Calculated properties

[DFT (r2SCAN)] monoclinic scandium oxide, uniaxial strain ∥ [001]: +0.75% (remark: without LO-TO splitting): highest-frequency Γ mode without LO–TO splitting = 680 cm⁻¹; vs experiment: unstrained Sc2O3 (Ia-3): highest zone-centre phonon = 669 cm⁻¹ (powder, Raman)
[DFT (r2SCAN)] γ-germanium nitride in Fd-3m, uniaxial strain ∥ [001]: -1% (remark: without LO-TO splitting): highest-frequency Γ mode without LO–TO splitting = 859 cm⁻¹; vs experiment: unstrained Ge3N4 (Fd-3m): highest zone-centre phonon = 854 cm⁻¹ (polycrystal, Raman)
[DFT (r2SCAN)] GeP4SnZn2 in I-4, +1.2% shear, axes [100] and [001] (remark: without LO-TO splitting): highest-frequency Γ mode without LO–TO splitting = 375 cm⁻¹
[DFT-PBEsol] GeSi2 in I-4m2 (remark: without LO-TO splitting): highest-frequency Γ mode without LO–TO splitting = 478 cm⁻¹
[rVV10] Zr2SSeTe2 in P3m1, on the lattice of Mo2SSeTe2 (remark: without LO-TO splitting): highest-frequency Γ mode without LO–TO splitting = 357 cm⁻¹
[DFT (r2SCAN)] hafnium titanate in I4_1md (remark: without LO-TO splitting): highest-frequency Γ mode without LO–TO splitting = 813 cm⁻¹
[DFT (r2SCAN)] Mg2ScNi3 in P4/mmm (remark: without LO-TO splitting): highest-frequency Γ mode without LO–TO splitting = 337 cm⁻¹
[DFT (r2SCAN)] PdAuZn intermetallic in I4mm, +0.75% (001) biaxial strain (remark: without LO-TO splitting): highest-frequency Γ mode without LO–TO splitting = 194 cm⁻¹
[BEEF-vdW] Cd2ScPd2 intermetallic in C2/m (remark: without LO-TO splitting): highest-frequency Γ mode without LO–TO splitting = 200 cm⁻¹
[MACE-MPA-0 (machine-learned potential)] Mn2PSiY in I4mm (remark: without LO-TO splitting): highest-frequency Γ mode without LO–TO splitting = 328 cm⁻¹
[DFT (r2SCAN)] beta-WB in Cmcm, -2.4% uniaxial strain along [010] (remark: without LO-TO splitting): highest-frequency Γ mode without LO–TO splitting = 644 cm⁻¹
[DFT-PBEsol] lanthanum aluminum chloride LaAlCl6 in Fm-3m (remark: without LO-TO splitting): highest-frequency Γ mode without LO–TO splitting = 351 cm⁻¹
[vdW-DF-cx] strontium calcium sulfide SrCaS2 in R-3m (remark: without LO-TO splitting): highest-frequency Γ mode without LO–TO splitting = 256 cm⁻¹
[DFT-PBEsol] NbRu2Al intermetallic in Fm-3m, +1.5% (001) biaxial strain (remark: without LO-TO splitting): highest-frequency Γ mode without LO–TO splitting = 308 cm⁻¹
[PET-MAD-S 1.6 (machine-learned potential)] RhCu5 intermetallic in Cmmm, +1.8% shear, axes [100] and [001] (remark: without LO-TO splitting): highest-frequency Γ mode without LO–TO splitting = 250 cm⁻¹
[hybrid DFT (HSE06)] WNbC2 in Pmm2 (remark: without LO-TO splitting): highest-frequency Γ mode without LO–TO splitting = 652 cm⁻¹
[DFT-PBEsol] BNS2Y4 in P2/m (remark: without LO-TO splitting): highest-frequency Γ mode without LO–TO splitting = 507 cm⁻¹
[MACE-MPA-0 (machine-learned potential)] lithium aluminum tantalum oxide LiAl2TaO6 in Pnnm (remark: without LO-TO splitting): highest-frequency Γ mode without LO–TO splitting = 882 cm⁻¹
[PBE0] Rb2SiTe4Zn in I-42m (remark: without LO-TO splitting): highest-frequency Γ mode without LO–TO splitting = 368 cm⁻¹
[DFT-PBEsol] calcium aluminum fluoride CaAlF6 in Fm-3m, uniaxial strain ∥ [111]: -0.75% (remark: without LO-TO splitting): highest-frequency Γ mode without LO–TO splitting = 582 cm⁻¹
[PET-OMat-S (machine-learned potential)] hafnium zirconium oxide Hf3ZrO8 in C2/m (remark: without LO-TO splitting): highest-frequency Γ mode without LO–TO splitting = 767 cm⁻¹
[optB88-vdW] inverse perovskite Ca3OSn, (111) in-plane biaxial strain of +1.5%, no out-of-plane cell relaxation (remark: without LO-TO splitting): highest-frequency Γ mode without LO–TO splitting = 285 cm⁻¹
[PET-OMat-S (machine-learned potential)] CCa2Ge2Os2 in C2/m, lattice fixed to that of Ca2Fe2Ge2C (remark: without LO-TO splitting): highest-frequency Γ mode without LO–TO splitting = 1004 cm⁻¹
[DFT (r2SCAN)] NbRb3SeTe3 in R3m, -1.2% (0001) biaxial strain (remark: without LO-TO splitting): highest-frequency Γ mode without LO–TO splitting = 316 cm⁻¹